With DFT (PBEsol), we obtain for orthorhombic CoPtCu₂ (#47) a volume of 12.2 Å³ per atom.
Calculations on orthorhombic PbSi₇ (#38) with DFT (PBEsol) yield a volume of 22.0 Å³ per atom.
Calculations on KNa3Ga6 (I4mm) (at 3 GPa) with DFT-LDA yield a volume of 21.2 Å³ per atom.
Calculations on tetragonal Tm₇Ni₄InGe₁₂ (#83) with DFT (PBE) yield a lattice constant a of 10.29 Å and a lattice constant c of 4.202 Å.
Calculations on rhombohedral GaBAsSb (#160) with PET-MAD-S 1.6 (machine-learned potential) (remark: doubtful: it relaxed to a cell whose proportions differ from the given one's by over 8%) yield a volume of 21.2 Å³ per atom.
Calculations on rhombohedral Na₃Li₄VO₆ (#146) with PBE+U yield a volume of 11.3 Å³ per atom.
Calculations on monoclinic SnGeSi₄N₈ (#6) with DFT (PBEsol) yield a calculated band gap of 2.78 eV.
With DFT-LDA, we obtain for hexagonal ordered Si₀.₅Sn₀.₅ (#186) a bulk modulus of 66 GPa.
With DFT-LDA, we obtain for cubic RbGaO₂ (#227) (+2% biaxial strain in the (001) plane) (remark: doubtful) a hole mass (harmonic mean over directions) of 1.967 m_e.
Calculations on CaZrO3 (P4mm) with DFT (PBEsol) yield a static dielectric constant of 38.7. In experiments on CaZrO3 (perovskite, Pnma), the static permittivity is 28 (ceramic).
Calculations on trigonal Zn₃SeTe₂ (#156) with rSCAN yield a volume of 26.4 Å³ per atom.
Calculations on cubic Ba₂ZrSnO₆ (#225) with HSE06 hybrid DFT yield a calculated band gap of 5.88 eV. In the lab, BaZr0.5Sn0.5O3 (alloy, Pm-3m) shows a band gap of 4.2 eV (UV-vis diffuse reflectance at room temperature).
Calculations on tetragonal NaLaZr₂O₆ (#123) with DFT (PBE) yield a volume of 14.1 Å³ per atom.
With r²SCAN+D3(BJ), we obtain for trigonal Al₃Sb₂As (#156) a volume of 26.8 Å³ per atom.
With PET-MAD-S 1.6 (machine-learned potential), we obtain for Ti4C3N (Pm-3m) (+3% uniaxial strain along [001], other dimensions held) (remark: without LO-TO splitting) a highest zone-center phonon of 586 cm⁻¹.
With DFT (PBEsol), we obtain for tetragonal In₃P₂Sb (#119) (remark: doubtful) a shear modulus (Hill average) of 24.79 GPa, a Young's modulus (Hill average) of 64.89 GPa, an elastic constant C11 of 93.01 GPa, an elastic constant C12 of 32.72 GPa, an elastic constant C13 of 44.58 GPa and an elastic constant C33 of 79.11 GPa.
Calculations on tetragonal ordered Cd₀.₅Zn₀.₅S (#115) with TPSS (remark: doubtful: it includes the strain energy of another functional's geometry) yield an energy relative to the R3m structure of -14.35 meV/atom.
Calculations on cubic ordered In₀.₅Ga₀.₅ (#221) with SevenNet-0 (machine-learned potential) yield a volume of 23.7 Å³ per atom.
Calculations on BaTe3 (P-421m) with vdW-DF2 yield a volume of 40.6 Å³ per atom.
Calculations on a 2D sheet of ordered W₀.₅Mo₀.₅O₃ (-1.5% biaxial strain in its plane) with DFT (PBEsol) yield a mean distance to the nearest neighbour of 1.776 Å, a height between the outermost atoms of 6.441 Å, a shortest distance from W to its first shell of neighbours of 1.698 Å and a longest distance from W to its first shell of neighbours of 1.942 Å.
With PBE+U, we obtain for tetragonal Sr₂FeVO₆ (#87) a volume of 12.0 Å³ per atom.
With DFT (PBEsol), we obtain for monoclinic BaSrTi₂O₆ (#8) a lowest optical phonon at the zone centre (negative if imaginary) of 95.01 cm⁻¹.
Calculations on trigonal CoNi₂Si₆ (#164) (-4.5% biaxial strain in the (0001) plane) with DFT (PBE) yield a density of states within about 0.2 eV of the Fermi level of 0.187 states/eV per atom, an energy relative to the unstrained cell of 62.33 meV/atom and a mean in-plane stress, positive in tension of -18.02 GPa.
With DFT (PBEsol), we obtain for trigonal GaAlNP (#156) (at 1.5 GPa) a lattice constant a of 3.495 Å, a lattice constant c of 11.58 Å, a density of 3.843 g/cm³, a mean distance to the nearest neighbour of 2.061 Å, a shortest distance from Al to its first shell of neighbours of 1.888 Å and a longest distance from Al to its first shell of neighbours of 2.329 Å.
With PBE+D3(BJ), we obtain for orthorhombic Sb₂S₃ (#62) (-1.5% uniaxial strain along [010]) a longest distance from S to its first shell of neighbours of 2.663 Å and a mean transverse strain of 0.511 %.
Calculations on trigonal AuCu₉Ga₂ (#156) (+0.8% biaxial strain in the (0001) plane) with PET-OMAD-S (machine-learned potential) yield an energy relative to the unstrained cell of 1.210 meV/atom and a mean in-plane stress, positive in tension of 1.884 GPa.
Calculations on rhombohedral Bi₂FeAlO₆ (#146) (+1% biaxial strain in the (0001) plane) with PBE+U (remark: not the ground state) yield a largest spin moment on one atom of 4.123 μB.
With DFT (PBE), we obtain for orthorhombic HfTa₃Si₄ (#25) a density of 10.48 g/cm³, a mean distance to the nearest neighbour of 2.674 Å, a lattice constant a of 3.333 Å, a lattice constant b of 8.029 Å, a lattice constant c of 4.936 Å and a mean distance from the Ta site to its 12 nearest neighbours of 2.890 Å.
Calculations on rhombohedral Ni₂P₂S₃Se₃ (#146) with DFT-LDA (remark: doubtful: it includes the strain energy of another functional's geometry) yield a formation energy of -0.20 eV per atom.
With r2SCAN meta-GGA, we obtain for WMo2N3 (Cmc21) (at 10 GPa) a lattice constant a of 2.817 Å, a lattice constant b of 14.67 Å, a lattice constant c of 5.685 Å, a density of 11.81 g/cm³, a mean distance to the nearest neighbour of 2.150 Å and a shortest distance from N to its first shell of neighbours of 2.139 Å.
With CHGNet 0.3.0 (machine-learned potential), we obtain for rhombohedral PdNi (#166) (-0.75% biaxial strain in the (0001) plane) an energy relative to the unstrained cell of 1.444 meV/atom and a mean in-plane stress, positive in tension of -2.271 GPa.
With PBEsol+D3(BJ), we obtain for α-cristobalite SiO₂ (#92) (remark: doubtful: it includes the strain energy of another functional's geometry) an energy relative to the P6222 structure of 0.94 meV/atom.